Calculated properties

Calculations on TaMoRuRh5 (Pmm2) (on the lattice of TaMoRuCo5) with r²SCAN-L yield a calculated E$_{gap}$ of 0.00 eV. With r²SCAN+rVV10, we obtain for ZrS2O8 (C2/m) a heat of formation of -2.01 eV/atom. In experiments on ZrS2O8 (Pnma), the formation enthalpy is -2217.1 kJ/mol, or -2.089 eV/atom (298 K). With DD-r²SCANH, we obtain for gamma-glycine (C$_2$H$_5$NO$_2$) (external pressure of 4 GPa) a calculated direct band gap of 9.270 eV. As measured, C2H5NO2 (P31) at ambient pressure has an optical gap of 4.86 eV (UV-vis transmission). Calculations on HfZrNi2Si4 (P4mm) (at 2 GPa) with BEEF-vdW yield a DOS within ~0.2 eV of E$_F$ of 0.596 states/eV per atom.